According to r²SCAN, TaSi3C4 (Cm) (on the lattice of GeSi3C4) has an avg. NN distance r_NN of 1.796 Å and a Ta-site bond length averaged over the 2 nearest neighbours of 2.545 Å.
According to PBE+D3, InBNP (P3m1) (remark: doubtful) has a modulus of rigidity (Hill average) of 76.94 GPa, a Hill Young's modulus E_H of 192.9 GPa, a second-order elastic constant C11 of 240.3 GPa, a second-order elastic constant C12 of 67.67 GPa, a second-order elastic constant C13 of 52.58 GPa and a second-order elastic constant C33 of 362.0 GPa.
According to PET-OMat-S (machine-learned potential), cubic PbTiO3 (Pm-3m) has a V/N of 12.5 Å³ per atom. Measurements on PbTiO3 (P4mm) find a volume of 12.67 Å³/atom (158 K, diffraction).
According to RPBE, TaNb3AsP3 (Pmm2) (ε = +1.5% along [100], all other strain components zero) (remark: doubtful) has an electronic density of states near the Fermi level (within about 0.2 eV) of 0.114 states/eV per atom.
At the SCAN level, Ga2AsSb (P-4m2) (remark: doubtful: it includes the strain energy of another functional's geometry) shows a ΔE_f of -0.23 eV/atom.
According to GGA-PBEsol, BiSb (P4/mmm) has an electronic density of states near the Fermi level (within about 0.2 eV) of 0.535 states/eV per atom and a mean Fermi speed of 14.09 10⁵ m/s.
At the GGA-PBE level, Ti3Si3N8 (P-6) shows a density of 3.271 g/cm³, an avg. NN distance r_NN of 1.799 Å, a unit-cell parameter a of 8.080 Å, a c-axis lattice parameter of 3.052 Å and a Ti-site bond length averaged over the 4 nearest neighbours of 1.908 Å.
At the GGA-PBE level, MnZrO3 (R-3) shows a magnetization M of 0.00 μ_B/atom.
According to DFT-LDA, ScN (P6_3/mmc) ([0001]–[1-100] shear strain: +2.25%) has an avg. NN distance r_NN of 2.117 Å, a smallest first-neighbour distance of nitrogen of 2.117 Å and a longest N bond length in the first coordination shell of 2.212 Å.
At the GGA-PBEsol level, Zn5STe4 (R3m) (+2.4% isotropic strain within the (0001) plane) shows a lattice strain perpendicular to the (0001) planes of -1.463 %.
At the r²SCAN level, TiTaSi2 (P-6m2) shows a V/N of 15.4 Å³ per atom.
According to PW91, Hf3TiO8 (I-42m) has an average electron effective mass of 3.03 m₀.